Simulation summary

According to PBEsol, a (110)-oriented surface of SnS2 in I-42d, no. 122 (11.7 Å thick) has a CBM depth below vacuum of 5.00 eV. Experimentally, SnS2 (P-3m1) has an electron affinity of 4.16 eV (single crystal, 300 K, slight surface contamination, possible band bending, XPS and IPES).

According to PBE+D3(BJ), a neutral K vacancy defect (Vac(K)) (10-fold site) in K4CdP2 in R-3m, no. 166 (28-site supercell) has a total magnetic moment per cell of 1 μB and a largest on-site spin moment of 0.172 μB.

At the r2SCAN+D3(BJ) level, Mo3S4SeTe in Cm, no. 8 shows a mean interlayer distance of 6.480 angstrom.

According to PW91, the (110) surface of TlIn in Imma (5.6 Å film) (remark: doubtful: it includes the strain energy of another functional's geometry) has an E_surf of 0.28 J/m2.

At the PBE+D3(BJ) level, a sheet of Hf2Sn2Se3S5 in Cm (2 layers) (remark: doubtful) shows a work function Φ of 6.15 eV.

According to r2SCAN, P on the Sn site (P(Sn)) in SnGe3 in P3m1, no. 156 (25% P doping) has a density of states within about 0.4 eV of the Fermi energy of 0.212 states/eV per atom.

According to r2SCAN+D3(BJ), As on the S site (As(S)) (next to 1 Mo and 2 Ti) in TiMo2TaS8 in Pmm2, no. 25 (substituted fraction x = 1/32) has a density of states within about 0.4 eV of the Fermi energy of 0.454 states/eV per atom.

According to r2SCAN, a (101)-oriented surface of BaCr2As2 in I4/mmm, no. 139 (7.6 Å thick) (remark: not the ground state; doubtful) has a work function Φ of 3.58 eV.

According to PET-MAD-S 1.6+D3(BJ) (machine-learned potential), W2Se3Te in P21/m (remark: without LO-TO splitting) has a maximum zone-center phonon frequency (no LO-TO splitting) of 296 cm⁻¹.

According to r2SCAN, ThNi2P2 in P4/nmm, no. 129 has a formation energy of -1.08 eV/atom.

According to MS2, TiNbCN in I-4m2, no. 119 has a calculated band-gap energy of 0.00 eV.

According to PW91, a (10-10)-oriented surface of Fe2Ni in P-3m1, no. 164 (16.8 Å thick) has a density of states within about 0.2 eV of the Fermi energy of 1.091 states/eV per atom, a spin polarisation near the Fermi level of -46.38 % and a largest on-site spin moment of 2.906 μB.

At the PBE0@PBE level, SnGeBi4Te8 in C2/m shows a calculated band-gap energy of 1.20 eV.

At the rev-vdW-DF2 level, a sheet of SnSb2Te4 in R-3m (1 layer) shows an ionization potential of 5.08 eV.

At the AM05 level, Pd2Pt4Ge3 in Amm2 shows a density of states within about 0.4 eV of the Fermi energy of 0.228 states/eV per atom.

At the LDA level, a neutral Sn vacancy (site 2 of 2) in Au3Cu3Sn2 in Amm2 (32-atom cell) shows a density of states within about 0.4 eV of the Fermi energy of 0.306 states/eV per atom.

At the PBE level, Cu on the Ni site (Cu(Ni)) in Ni2AgSn in Fm-3m, no. 225 (substituted fraction x = 1/16) shows an a of 6.202 angstrom, an average distance from the dopant site to its 8 nearest neighbors of 2.705 angstrom and a lattice volume change on a per-atom basis of 0.466 %.

According to PET-OMAD-S (machine-learned potential), a (100)-oriented surface of Pd2GeSi in Pmn2_1, no. 31 (3.5 Å thick) has an E_surf of 1.29 J/m2.

At the MACE-MPA-0 (machine-learned potential) level, pyrite-type SnO2 in Pa-3 shows a V/N of 11.4 A^3/atom. As measured, SnO2 (P42/mnm) has a volume of 11.91 Å³/atom (diffraction).

According to rev-vdW-DF2, a neutral In vacancy defect (Vac(In)) in InGa3S4 in P3m1, no. 156 (32-site supercell) (remark: doubtful: the moment doesn't fit the electron count, so bands are partly filled on this k-mesh) has a total magnetic moment per cell of 0.778 μB and a largest on-site spin moment of 0.164 μB.

At the PBEsol level, a (001)-oriented surface of TiGe2O6 in C2, no. 5 (5.8 Å thick) shows an ionization potential of 7.30 eV.

At the PBEsol level, a neutral Mo-on-V antisite in VMoN2 in P-3m1 (36-atom cell) shows a density of states within about 0.4 eV of the Fermi energy of 0.460 states/eV per atom.

At the PBE level, a (100)-oriented surface of MgSiO3 in C2/m, no. 12 (20.8 Å thick) shows a CBM depth below vacuum of 3.38 eV.

According to PBE, HfTiSiGe in Pmmm, no. 47 has an a of 3.807 angstrom, a b-axis lattice constant of 3.836 angstrom, a c of 4.635 angstrom, a D_calc of 8.023 g/cm³, an average nearest-neighbour interatomic distance of 2.702 angstrom and an average distance from Ti to its 12 nearest neighbors of 2.903 angstrom.

At the PBEsol level, TaMoN2 in P-6, no. 174 shows a V/N of 11.0 A^3/atom.

According to LDA, Al3Zn in P6_3/mmc, no. 194 has a calculated band-gap energy of 0.00 eV.

At the PBEsol level, a sheet of Sn2Pt2Se7S shows an E_mix (reference: SnPtS4 and SnPtSe4 sheets of the same type) of 5.804 meV/atom.

At the MS2 level, a two-dimensional crystal of PbZnSe2 in R3m, no. 160 (4 ML) shows a CBM depth below vacuum of 4.73 eV.

According to r2SCAN, a neutral Si vacancy (site 2 of 2) in GeSi5N8 in I-4 (28-atom cell) has a total magnetic moment per cell of 4 μB and a largest on-site spin moment of 0.261 μB.

At the RPBE level, a (11-20)-oriented surface of In5NP2As2 in R3m, no. 160 (8.3 Å thick) (remark: doubtful: it includes the strain energy of another functional's geometry) shows an E_surf of 0.31 J/m2.

At the PBE level, Zn on the Co site (Zn(Co)) (7-fold site) in Co9S8 in I4/mmm, no. 139 (substituted fraction x = 1/18) shows an a of 6.966 angstrom, a c of 9.846 angstrom, an average distance from the dopant site to its 7 nearest neighbors of 2.430 angstrom and a lattice volume change on a per-atom basis of 1.804 %.

At the r2SCAN+rVV10 level, Cr on the Ni site (Cr(Ni)) (site 3 of 3) in Rb4Pd3Ni3S8 in C2, no. 5 (substituted fraction x = 1/6) (remark: doubtful: it includes the strain energy of another functional's geometry) shows a substitutional energy of -0.48 eV.